First-principles data

Task: estimate the GGA-PBE result for tetragonal HfGeO4 (hafnium germanate) (space group P-42_1m, no. 113).
Answer: bulk modulus K 202 GPa
Experiment gives HfGeO4 (I41/a) a bulk modulus of 242 GPa.

Q: What does MACE-MPA-0 (machine-learned potential) give for cubic Mo2Ir (space group Fm-3m, no. 225)?
A: The ΔE_f is 0.5 eV atom⁻¹.

Q: What does PBE+D3(BJ) give for trigonal ScInTe3 (space group P3m1, no. 156)?
A: The ΔE_f is -0.5 eV atom⁻¹.

Q: What does PBE0@PBE give for monoclinic Zn2Sn3O8 (space group C2/m, no. 12) (at 3 GPa)?
A: The calculated minimum direct band gap is 4.076 eV.

Task: estimate the GGA-PBEsol result for tetragonal CoPtSi2 (space group P4/mmm, no. 123).
Answer: density of states within about 0.2 eV of the Fermi energy 0.605 states/eV per atom and Fermi-surface average of v_F 5.054 10⁵ m/s

Task: estimate the GGA-PBEsol result for Ba2RuNbO6 (space group P4/mmm) (at 7.5 GPa).
Answer: net spin moment 0.1 μB/atom

Task: estimate the DFT-LDA result for trigonal PbBi2Sb2Te7 (space group P3m1, no. 156).
Answer: calculated energy band gap 0.2 eV

Task: estimate the GGA-PBE result for trigonal EuZn2As2 (space group P-3m1, no. 164).
Answer: atomic volume 22 Å3/atom

Q: What does PET-OMAD-S (machine-learned potential) give for hexagonal Zn3VN3 (space group P6_3/mmc, no. 194)?
A: The bulk modulus K is 120 GPa.

Q: What does MEAM (force field) give for Pt2Mo-type VNi2 (+1% uniaxial strain along [100]) (remark: doubtful: it relaxed to a cell whose proportions differ from the given one's by over 8%)?
A: The min. optical phonon freq. at Γ (imag. as negative) is 220.9 cm^-1.

Q: What does HSE06@PBE give for trigonal CdZn5S3Se3 (space group P3m1, no. 156) (+2.25% shear strain between [1-100] and [11-20])?
A: The calculated minimum direct band gap is 2.043 eV.

Q: What does MACE-MPA-0 (machine-learned potential) give for trigonal ZnSiN2 (zinc silicon nitride) (space group P3m1, no. 156)?
A: The atomic volume is 11 Å3/atom.

Q: What does PET-MAD-S 1.6+D3(BJ) (machine-learned potential) give for orthorhombic NaTaO3 (sodium tantalate) (space group Pnma, no. 62) (at 8 GPa)?
A: The atomic volume is 11 Å3/atom.
In experiments on NaTaO3 (Pnma) at ambient pressure, the volume is 11.74 Å³/atom (diffraction).

Task: estimate the PBE+D3(BJ) result for trigonal ordered WS0.25Se1.75 (space group P3m1, no. 156) (-2% biaxial strain in the (0001) plane).
Answer: E_strained − E_unstrained 13.17 meV/atom and average in-plane stress (tensile positive) -5.351 GPa

Q: What does r2SCAN+D3(BJ) give for orthorhombic Ga3PAs2 (space group Pmm2, no. 25)?
A: The calculated energy band gap is 1.4 eV.

Task: estimate the LAK result for Sn2HfGeN4 (space group Cm).
Answer: m_e* 0.52 m₀

Q: What does GGA-PBEsol give for tetragonal ZrNbCN (space group P4/mmm, no. 123) (+2.4% biaxial strain in the (001) plane)?
A: The relative change in the (001) interplanar spacing is -0.760 %.

Task: estimate the r²SCAN result for tetragonal CoAgAl2 (space group P4/mmm, no. 123) (+2% uniaxial strain along [001]).
Answer: net spin moment 0.2 μB/atom

Q: What does GGA-PBEsol give for tetragonal Ni2PtCuAl2 (space group P-4m2, no. 115) (at 20 GPa)?
A: The density of states within about 0.2 eV of the Fermi energy is 0.562 states/eV per atom.

Q: What does LDA (VWN) give for monoclinic ordered Ta0.25Nb0.75N (space group C2, no. 5) (C2 order with 44% unlike pairs) (remark: doubtful: it includes the strain energy of another functional's geometry)?
A: The configurational energy relative to the ordered C2 structure containing 50% unlike pairs is -0.721 meV/atom.

Q: What does GGA-PBE give for trigonal Ti2CN (space group P-3m1, no. 164) (+2.25% uniaxial strain along [0001])?
A: The average lateral strain is -0.363 %.

Task: estimate the r²SCAN result for MgCdHgSe3 (space group P3m1).
Answer: Θ_D (elastic) 181.5 K

Q: What does r²SCAN give for trigonal K2BaMgP2O8 (space group P-3m1, no. 164) (-1.5% biaxial strain in the (0001) plane)?
A: The relative change in the (0001) interplanar spacing is 0.634 %.

Task: estimate the PBEsol0 result for rhombohedral Li2BiNbO6 (space group R3, no. 146) (on the lattice of Li2TaNbO6).
Answer: calculated minimum direct band gap 3.789 eV

Task: estimate the r²SCAN result for cubic BaSrHfSnO6 (space group F-43m, no. 216).
Answer: m_e* 0.36 m₀

Task: estimate the GGA-PBEsol result for MgHg3Se4 (space group Pm).
Answer: calculated energy band gap 0.0 eV

Task: estimate the PET-OMat-S (machine-learned potential) result for orthorhombic Cd3Mg4O7 (space group Imm2, no. 44).
Answer: atomic volume 14 Å3/atom

Q: What does GGA-PBE give for orthorhombic TiNiSi (space group Pnma) (+3% biaxial strain in the (100) plane)?
A: The density of states within about 0.4 eV of the Fermi energy is 0.626 states/eV per atom, the E_strained − E_unstrained is 22.71 meV/atom and the average in-plane stress (tensile positive) is 8.944 GPa.

Q: What does GGA-PBE give for hexagonal ZrWO2 (space group P-6, no. 174) (at 4 GPa)?
A: The density of states within about 0.4 eV of the Fermi energy is 0.562 states/eV per atom.

Q: What does BLYP give for tetragonal CuO (cupric oxide) (space group P4_2/mnm, no. 136)?
A: The density of states within about 0.2 eV of the Fermi energy is 1.162 states/eV per atom.

Task: estimate the GGA-PBEsol result for hexagonal NbC (niobium carbide) (space group P6_3/mmc, no. 194) (on the lattice of NbN) (remark: doubtful).
Answer: Fermi-surface average of v_F 4.438 10⁵ m/s

Q: What does GGA-PBE give for GaAl6BAs8 (space group P-42m)?
A: The atomic volume is 22 Å3/atom.